When rhombohedral ordered In0.5Al2.5N2P (#146) is calculated with PET-OMat-S (machine-learned potential), the formation energy per atom is -0.77 eV atom⁻¹. When tetragonal Ga3Fe4 (#139) is calculated with r²SCAN+rVV10, the net spin moment is 1.40 μB/atom. We ran GGA-PBEsol on Na2HgS2 (I4/mmm) and found that its second-order elastic constant C11 is 43.74 GPa, its second-order elastic constant C12 is 15.47 GPa, its second-order elastic constant C13 is 7.44 GPa, its second-order elastic constant C33 is 73.15 GPa and its second-order elastic constant C44 is -7.02 GPa. We ran r²SCAN+D3(BJ) on monoclinic ordered InP0.8Sb0.2 (#8) and found that its volume is 27.0 A^3/atom. When CsCl-type CoSi (Pm-3m) (-0.75% biaxial strain in the (001) plane) is calculated with HSE06 hybrid DFT, the computed energy gap is 0.00 eV. When w-boron arsenide is calculated with r2SCAN meta-GGA, the lattice thermal conductivity at 300 K, averaged over x, y and z is 1069 W/(m K), the κL (⊥ c, 300 K) is 1154 W/(m K), the c-axis lattice thermal conductivity at 300 K is 899.3 W/(m K) and the average κL at 300 K (isotopically pure) is 1234 W/(m K). As measured, BAs (cubic, F-43m) has a thermal conductivity of 1300 W/(m K). As measured, BAs (zincblende, F-43m) has a thermal conductivity of 1180 W/(m K) (single crystal, 298 K, isotopically pure 11B, highest of many spots, time-domain thermoreflectance) and a thermal conductivity of 11.4 W/(cm K). We ran GGA-PBEsol on rhombohedral InZn3ScO6 (#160) and found that its average electron effective mass is 0.26 m0. When Li2GeSe3 (Imm2) is calculated with r2SCAN meta-GGA, the hole effective mass (harmonic mean over directions) is 0.948 m0. When Mg2GeZn2O5 (R3m) is calculated with HSE06 hybrid DFT, the computed Eg^dir is 1.734 eV and the hole effective mass (harmonic mean over directions) is 2.542 m0. We ran HISS on tetragonal ZrScN2 (#123) (-1.5% uniaxial strain along [110], other dimensions held) and found that its computed energy gap is 0.00 eV. When rhombohedral zinc silicon nitride (ZnSiN2) (#160) (-1.5% biaxial strain in the (10-10) plane) is calculated with PBEsol on HSE06 bands+SOC, the direction-averaged μe at 300 K is 330.4 cm2/V·s, the mean electron mobility in the plane of strain at 300 K is 276.8 cm2/V·s, the out-of-plane electron mobility at 300 K under in-plane strain is 437.6 cm2/V·s, the μp at 300 K (isotropic average) is 80.35 cm2/V·s, the 300 K average hole mobility in the plane of the applied strain is 94.21 cm2/V·s and the hole mobility perpendicular to the strained plane at 300 K is 52.62 cm2/V·s. When monoclinic GaAgSe2O8 (#12) (-2% biaxial strain in the (001) plane) is calculated with HSE06 hybrid DFT, the computed energy gap is 3.40 eV. When trigonal Sn3Mg3S4Se2 (#156) is calculated with PET-OMat-S (machine-learned potential) (remark: without LO-TO splitting), the highest optical phonon frequency at Γ is 321 1/cm. We ran r²SCANh on KTlGeCl6 (F-43m) (on the lattice of CsKGeCl6) and found that its computed energy gap is 3.35 eV. We ran r2SCAN meta-GGA on rhombohedral Ta2Sr3O8 (#166) and found that its lowest zone-center optical phonon frequency (negative if imaginary) is -101.9 1/cm, its average high-frequency dielectric constant is 3.334, its zero-frequency electronic refractive index (directional average) is 1.826 and its refractive index difference ne − no is 0.033. We ran GGA-PBEsol on monoclinic Ba2OBrI (#12) and found that its low-frequency dielectric constant is 7.4. When tetragonal ordered Ga0.2Al0.8N (#87) (+1% uniaxial strain along [001]) is calculated with GGA-PBEsol (remark: without LO-TO splitting), the highest optical phonon frequency at Γ is 690 1/cm. When hexagonal SnAgSc (#186) is calculated with HSE06 hybrid DFT (remark: doubtful: it includes the strain energy of another functional's geometry), the formation energy per atom is -0.53 eV atom⁻¹. We ran optB88-vdW on tetragonal ZnRhV (#129) (-1% biaxial strain in the (001) plane) and found that its volume is 13.7 A^3/atom. When trigonal Mn2ZrO6 (#162) (at 2.5 GPa) is calculated with r2SCAN meta-GGA (remark: not the ground state), the volume is 10.2 A^3/atom. We ran optB88-vdW on cubic La2MgCa (#225) and found that its lowest zone-center optical phonon frequency (negative if imaginary) is 100.0 1/cm. We ran GFN1-xTB (tight binding) on rhombohedral ZrSi3C4 (#160) (remark: without LO-TO splitting) and found that its highest optical phonon frequency at Γ is 823 1/cm. When monoclinic calcium pyroantimonate (Ca2Sb2O7) (#12) is calculated with GGA-PBEsol, the incompressibility is 85 GPa. In the lab, Ca2Sb2O7 (Imma) shows a bulk modulus of 154.6 GPa (295 K, high-pressure X-ray diffraction to 9.23 GPa). When tetragonal Al4IrSrSi2 (#123) (on the lattice of CaIrAl4Si2) is calculated with r2SCAN meta-GGA, the mean nearest-neighbour distance is 2.555 angstrom and the mean bond length between the Sr site and its 16 nearest neighbours is 3.318 angstrom.